DFT (r2SCAN) predicts that double perovskite Ca2ScTaO6 has an ε_elec from r2SCAN of 4.30. DFT (r2SCAN) predicts that SmThN2Cl [P3m1, trigonal] has a ΔE_f of -2.14 eV/atom. r²SCAN+rVV10 gives RbReO2Cl4 [P1, triclinic] (spin-restricted) a calculated band gap of 1.48 eV. hybrid DFT (HSE06) predicts that CsBaRhH6 [F-43m] has a calculated smallest direct band-gap energy E_g,dir of 4.02 eV. DD-r²SCANH with spin-orbit coupling gives lanthanum oxytelluride (La2O2Te) [I4/mmm, tetragonal] a calculated band gap of 3.11 eV. r²SCAN+rVV10 predicts that NH3F [R-3m, rhombohedral] has a density of 1.52 g/cc, an E_hull (compound itself excluded from the hull) of 129 meV/atom and an E_coh of 3.43 eV/atom. DFT (r2SCAN) gives PbBeSiO4 [Cc, monoclinic] a volume of 12.4 Å3/atom. DFT (r2SCAN) predicts that Ir2NbGa [I4/mmm] has a minimum plasma frequency over all directions of 2.40 eV, a maximum directional plasma frequency ω_p,max of 4.81 eV, a r.m.s. velocity on the Fermi surface of 5.32 10⁵ m/s, a resistivity–mean free path product of 26.6 10⁻¹⁶ Ω m², a resistivity–mean free path product along the most favorable axis of 14.8 10⁻¹⁶ Ω m² and a ρ_0λ along the worst transport axis of 44.2 10⁻¹⁶ Ω m². optB86b-vdW gives indium(I) chloride (InCl) [Cmcm, orthorhombic] a volume of 28.8 Å3/atom. In the lab, InCl (P213) shows a volume of 29.56 Å³/atom (diffraction). DFT (PBEsol) predicts that rock salt tin antimonide has a density of 7.09 g/cc and a density of states at the Fermi energy of 0.42 per eV per atom. Measurements on SnSb (Fm-3m) find a density of 6.94 g/cm³ (B1). DFT (r2SCAN) predicts that BiPaO4 [R-3m, rhombohedral] (remark: without LO-TO splitting) has a highest phonon wavenumber at q = 0 (without LO–TO splitting) of 589 1/cm. r²SCAN+rVV10 predicts that Ca2Zn2I [P63/mmc, hexagonal] has a volume of 27.1 Å3/atom.